Q: What does r²SCAN give for the tetragonal AcOBr (100) surface (space group P4/nmm, No. 129) (6.4 Å film)?
A: The EA is 1.37 eV.

Q: What does PET-OMat-S (machine-learned potential) give for Ba_Sr in tetragonal Sr₂Au₄AlSn₃ (space group P4̄m2, No. 115) (1 in 6)?
A: The substitution energy E_sub is -0.09 eV.

Task: estimate the PBEsol result for trigonal HfTi₃Al₂ (space group P3̄m1, No. 164).
Answer: ΔEf -0.32 eV/atom

Task: estimate the r2SCAN+SOC result for Ag substituting for Mg (10-fold site) in BaMg9Al3 (space group C2/m) (1 in 36) (remark: doubtful).
Answer: near-Fermi-level density of states (DOS, window half-width ≈ 0.4 eV) 0.386 states/eV per atom

Q: What does r²SCAN give for S_Pd⁰ in orthorhombic PdGeS (space group Pca2₁, No. 29) (24-atom cell, from the pure elements)?
A: The defect formation enthalpy ΔHf is 1.30 eV.

Task: estimate the PBEsol result for the monoclinic RhTaO₄ (001) surface (space group P2/c, No. 13) (7.7 Å film).
Answer: vacuum work function 5.63 eV

Task: estimate the PBEsol+DMFT result for Cd_Mn in monoclinic Li₂MnBr₅ (space group Cm, No. 8) (1 in 4).
Answer: largest long-lived d-shell local moment in the paramagnetic state 4.201 Bohr magnetons and maximum instantaneous local moment of a d shell 4.288 Bohr magnetons

Q: What does r2SCAN+SOC give for Cu substituting for Si in BaSi2 (space group P4332) (1 in 32)?
A: The computed maximum bandgap in the neighbourhood of the Fermi energy is 0.264 eV and the computed HOMO-LUMO gap is 0.000 eV.
In the lab, undoped BaSi2 (Pnma) shows a band gap of 1.24 eV (diffuse reflectance).

Task: estimate the r²SCAN result for ullmannite (NiSbS).
Answer: unit-cell parameter a 5.930 angstrom
In experiments on it, a = 5.91 Å (ullmannite, X-ray diffraction).

Task: estimate the HSE06 result for the orthorhombic AlB₂PAs₂ (100) surface (space group Imm2, No. 44) (3.5 Å film).
Answer: computed lowest direct bandgap 2.408 eV

Q: What does r²SCAN give for V_Hf⁰ in cubic Sr₂HfAlO₆ (space group Fm3̄m, No. 225) (40-atom cell)?
A: The near-Fermi-level density of states (DOS, window half-width ≈ 0.4 eV) is 0.808 states/eV per atom.

Task: estimate the PBEsol result for rhombohedral Ti₃CrN₄ (space group R3̄m, No. 166).
Answer: bulk modulus K 297 GPa

Task: estimate the r²SCAN result for Sc_Hf in tetragonal HfZrO₄ (space group I4₁md, No. 109) (1 in 4).
Answer: net magnetic moment of the simulation cell (spin only) 1 Bohr magnetons

Task: estimate the DD-PBE0 result for CsCaSbCl6 (space group P312).
Answer: computed maximum bandgap in the neighbourhood of the Fermi energy 5.894 eV and computed HOMO-LUMO gap 5.894 eV

Task: estimate the LDA result for a two-dimensional (2D) nanosheet of monoclinic TaSn₃S₄Se₄ (space group Pm, No. 6) (2 layers).
Answer: computed VBM–CBM gap 0.00 eV

Task: estimate the r2SCAN+rVV10 result for K substituting for Hf (13-fold site) in Hf3Te2 (space group I4/mmm) (1 in 15).
Answer: near-Fermi-level density of states (DOS, window half-width ≈ 0.4 eV) 0.469 states/eV per atom

Q: What does PBEsol give for V_Be⁰ in tetragonal BeCu₂Cl₄ (space group I4̄2m, No. 121) (35-atom cell)?
A: The computed maximum bandgap in the neighbourhood of the Fermi energy is 2.384 eV and the computed HOMO-LUMO gap is 0.000 eV.

Task: estimate the PBEsol result for Cl_Se (next to 4 Zn) in orthorhombic CdZn₃Se₂Te₂ (space group Pmm2, No. 25) (1 in 8).
Answer: substitution energy E_sub 0.98 eV

Task: estimate the r2SCAN+SOC result for As_Sn (site 1 of 4) in monoclinic Sn₂Ge₃ (space group Cm, No. 8) (1 in 12).
Answer: near-Fermi-level density of states (DOS, window half-width ≈ 0.4 eV) 0.155 states/eV per atom

Task: estimate the PBEsol result for the monoclinic Ca₃Ga₂Ge₄ (010) surface (space group C2/m, No. 12) (8.2 Å film).
Answer: surface energy per unit area 0.89 J/m²

Task: estimate the r2SCAN+rVV10 result for Ni5As (space group C2/m).
Answer: near-Fermi-level density of states (DOS, window half-width ≈ 0.4 eV) 1.234 states/eV per atom

Task: estimate the r²SCAN result for monoclinic Sn₃Si₃N₈ (space group Cc, No. 9).
Answer: electron band mass 0.34 mₑ

Q: What does PBEsol give for the orthorhombic Pb₂SeTe (100) surface (space group Pmn2₁, No. 31) (4.5 Å film)?
A: The computed VBM–CBM gap is 1.24 eV.
When bulk PbSe0.5Te0.5 (alloy, Fm-3m) is measured, the band gap is 0.3 eV (300 K, optical gap).

Q: What does r²SCAN give for V_Ti⁰ (13-fold site) in hexagonal Ti₆NiAl₂ (space group P6̄2m, No. 189) (27-atom cell)?
A: The near-Fermi-level density of states (DOS, window half-width ≈ 0.4 eV) is 0.950 states/eV per atom.

Task: estimate the r²SCAN result for tetragonal Fe₄Ni₃Pt₃Cu₂ (space group I4/mmm, No. 139).
Answer: near-Fermi-level density of states (DOS, window half-width ≈ 0.4 eV) 0.620 states/eV per atom, spin polarisation of the electronic states near the Fermi level -49.77 % and largest local magnetic moment (spin contribution) 3.034 Bohr magnetons

Q: What does vdW-DF2 give for a neutral O interstitial in VCo3Si5 (space group I-4m2) (36-atom cell)?
A: The near-Fermi-level density of states (DOS, window half-width ≈ 0.4 eV) is 0.329 states/eV per atom.

Task: estimate the PBEsol result for the trigonal Ta₂V₂CN₃ (112̄0) surface (space group P3m1, No. 156) (6.2 Å film).
Answer: surface energy per unit area 1.56 J/m²

Task: estimate the HSE06 result for the (100) surface of matlockite-type BaFCl (space group P4/nmm) (4.4 Å film).
Answer: computed lowest direct bandgap 6.810 eV

Task: estimate the SCAN+rVV10 result for Cr substituting for V (8-fold site) in V5BGe3 (space group P63/mcm) (1 in 20) (remark: doubtful: it includes the strain energy of another functional's geometry).
Answer: substitution energy E_sub 0.98 eV

Q: What does r2SCAN+rVV10 give for Pt substituting for Mg (3-fold site) in Mg3BN3 (space group P63/mmc) (1 in 24)?
A: The substitution energy E_sub is 4.27 eV.

Q: What does r2SCAN+rVV10 give for Mn substituting for Cu in Ca2Pt3Cu (space group R-3m) (1 in 4)?
A: The substitution energy E_sub is -0.49 eV.

Task: estimate the r2SCAN+rVV10 result for the tetragonal SrNi₄In₂ (101) surface (space group I4/mcm, No. 140) (8.3 Å film).
Answer: vacuum work function 3.54 eV